Experimentally, unstrained BaZrO3 (Pm-3m) has a volume of 14.73 Å³/atom (diffraction). When cubic BaZrO<sub>3</sub> ([111] axis strained uniaxially by +2%) is calculated with RPBE, the mean atomic volume is 15.7 A^3/atom.
In experiments on MnSe (F-43m), the band gap is 3.4 eV (film). When NiAs-type MnSe [P63/mmc] is calculated with DFT (r2SCAN), the computed smallest valence-to-conduction band gap at the same k-point is 1.524 eV.
When intermetallic Pt<sub>3</sub>LiPd [P2<sub>1</sub>/m] is calculated with PET-OMat-S (machine-learned potential), the mean atomic volume is 14.9 A^3/atom.
When ordered W<sub>0.125</sub>Mo<sub>0.875</sub>N [P3m1] (-4.5% equibiaxial strain in (0001), other strain components zero) is calculated with DFT-PBE, the mean nearest-neighbor separation is 2.122 angstrom, the shortest N–neighbor distance in the first coordination shell is 2.120 angstrom and the longest N–X distance (X = first-shell neighbor) is 2.127 angstrom.
We ran hybrid DFT (HSE06) on MgHg4S5 [I-4] (+1.5% uniaxial strain along [110]) and found that its computed smallest valence-to-conduction band gap at the same k-point is 1.135 eV.
When cubic perovskite TlCaF<sub>3</sub> is calculated with DFT (LDA), the computed smallest valence-to-conduction band gap at the same k-point is 4.168 eV.
When intermetallic Co<sub>5</sub>Pd [R32] is calculated with SevenNet-0 (machine-learned potential), the single-crystal elastic constant C44 is 50.71 GPa, the Poisson's ratio (Voigt–Reuss–Hill average) is 0.376, the longitudinal acoustic velocity (polycrystalline average) is 5.064 km/s, the transverse acoustic velocity v<sub>T</sub> in polycrystalline form is 2.257 km/s and the Debye temperature (elastic) is 333.2 K.
We ran DFT (r2SCAN) on Cd<sub>3</sub>In<sub>2</sub>SiO<sub>8</sub> [Cm] and found that its m<sub>e</sub>* is 0.18 m0.
When the calcium tantalum oxide Ca<sub>2</sub>TaO<sub>4</sub> [Cmce] is calculated with MACE-MPA-0 (machine-learned potential), the E<sub>f</sub> is -2.97 eV atom⁻¹.
When ordered AlP<sub>0.5</sub>As<sub>0.5</sub> [P3m1] (under +3.6% shear between [1-100] and [0001]) is calculated with DFT-PBEsol (remark: without LO-TO splitting), the ω<sub>max</sub>(Γ) is 413 1/cm.
When the strontium manganese iron oxide Sr<sub>2</sub>MnFeO<sub>6</sub> [P4/mmm] (under +2.25% shear between [110] and [001]) is calculated with HSEsol, the computed band-gap energy is 0.00 eV.
We ran DFT-PBEsol on TiMo3C4 [C2/m] (+1% biaxial strain in the (001) plane, other dimensions held) and found that its mean nearest-neighbor separation is 2.145 angstrom, its shortest Mo–neighbor distance in the first coordination shell is 2.127 angstrom and its longest Mo–X distance (X = first-shell neighbor) is 2.211 angstrom.
When ordered TiSi<sub>0.5</sub>Ge<sub>0.5</sub> [Pmmm] (+3% biaxial strain parallel to (001)) is calculated with PET-MAD-S 1.6 (machine-learned potential), the strain energy E<sub>s</sub> is 17.13 meV/atom and the mean biaxial stress (tension positive) is 5.460 GPa.
When ordered CdSn<sub>0.5</sub>Ge<sub>0.5</sub>O<sub>3</sub> [R3] is calculated with DFT-PBE, the theoretical density is 7.226 g/cm³, the mean nearest-neighbor separation is 2.010 angstrom, the lattice constant a is 5.464 angstrom, the cell length c is 13.66 angstrom and the avg. NN distance at the Cd site (3 neighbors) is 2.210 angstrom.
When ordered Zr<sub>0.25</sub>Ti<sub>0.75</sub>O<sub>2</sub> [P2] (at 5 gigapascals) is calculated with rigid-ion Morse (force field) (remark: without LO-TO splitting), the ω<sub>max</sub>(Γ) is 907 1/cm.
When the barium strontium tin oxide BaSr<sub>2</sub>Sn<sub>3</sub>O<sub>9</sub> [P4/mmm] (+3% equibiaxial strain in (001), other strain components zero) is calculated with DFT-PBE (remark: doubtful: the gap is so narrow that the bands may be inverted), the hole effective mass (harmonic mean over directions) is 1.118 m0.
We ran PET-OMat-S (machine-learned potential) on the cerium iron ruthenium phosphide CeFeRuP<sub>2</sub> [I-4m2] (remark: without LO-TO splitting) and found that its ω<sub>max</sub>(Γ) is 383 1/cm.
When ScCuF4 [R-3m] is calculated with PET-MAD-S 1.6+D3(BJ) (machine-learned potential), the single-crystal elastic constant C11 is 167.1 GPa, the single-crystal elastic constant C12 is 78.09 GPa, the single-crystal elastic constant C13 is 64.34 GPa, the single-crystal elastic constant C33 is 127.4 GPa and the single-crystal elastic constant C44 is -69.75 GPa.
We ran RPBE on Co2Cu [I4/mmm] (remark: doubtful: it includes the strain energy of another functional's geometry) and found that its E<sub>f</sub> is 0.13 eV atom⁻¹.
When PbSiBr<sub>6</sub> [C2] (fixed PbSiCl<sub>6</sub> cell) is calculated with B3PW91, the computed band-gap energy is 2.81 eV.
When In2O2ClBr [Pmm2] is calculated with SevenNet-0+D3(BJ) (machine-learned potential), the lowest zone-center optical phonon frequency (negative if imaginary) is 39.68 1/cm.
When KMgSb [P4/nmm] (on the lattice of KMgBi) is calculated with AM05, the lowest zone-center optical phonon frequency (negative if imaginary) is 72.78 1/cm.
We ran DFT-PBEsol on Ca<sub>3</sub>F<sub>2</sub>Br<sub>4</sub> [I4/mmm] and found that its hole effective mass (harmonic mean over directions) is 1.998 m0.
We ran RPBE on Ta<sub>3</sub>AlC<sub>2</sub> MAX phase (-2% biaxial strain parallel to (0001)) and found that its density of states within about 0.4 eV of the Fermi energy is 0.158 states/eV per atom.
As measured, Cu (Fm-3m) has a density of 8.93 g/cm³ (wire). When hcp Cu [P6<sub>3</sub>/mmc] is calculated with DFT-PBEsol, the theoretical density is 9.199 g/cm³, the mean nearest-neighbor separation is 2.531 angstrom, the lattice constant a is 2.532 angstrom, the cell length c is 4.131 angstrom and the avg. NN distance at the Cu site (12 neighbors) is 2.531 angstrom.
When unstrained MgO (phase not stated) is measured, the band gap is 7.8 eV (bulk value, approximate). We ran DFT-PBE on MgO [R-3m] (+1.5% biaxial strain in the (0001) plane, other dimensions held) and found that its computed band-gap energy is 3.69 eV.
We ran DFT-PBE on the lutetium tantalum oxide LuTaO<sub>4</sub> [P2/c] ([100] axis strained uniaxially by -0.75%) (remark: doubtful) and found that its hole effective mass (harmonic mean over directions) is 2.157 m0.
We ran DFT-PBE on GeHfO4 [Cmmm] and found that its m<sub>e</sub>* is 0.32 m0.
We ran PET-OMat-S (machine-learned potential) on RbLi2BaSe4 [I4mm] (remark: without LO-TO splitting) and found that its ω<sub>max</sub>(Γ) is 411 1/cm.
We ran DFT (r2SCAN) on the zirconium molybdenum nitride Zr<sub>4</sub>MoN<sub>5</sub> [R-3m] (fixed Ti<sub>4</sub>MoN<sub>5</sub> cell) (remark: doubtful) and found that its density of states within about 0.2 eV of the Fermi energy is 0.311 states/eV per atom.
We ran DFT-PBEsol on B2 ErZn [Pm-3m] (-1% uniaxial strain along [110]) and found that its theoretical density is 9.014 g/cm³, its mean nearest-neighbor separation is 3.021 angstrom, its shortest Er–neighbor distance in the first coordination shell is 3.021 angstrom, its longest Er–X distance (X = first-shell neighbor) is 3.040 angstrom and its average strain perpendicular to the loading direction is 0.216 %.
We ran SevenNet-0 (machine-learned potential) on Ca<sub>2</sub>SO [P4/mmm] and found that its E<sub>f</sub> is -2.32 eV atom⁻¹.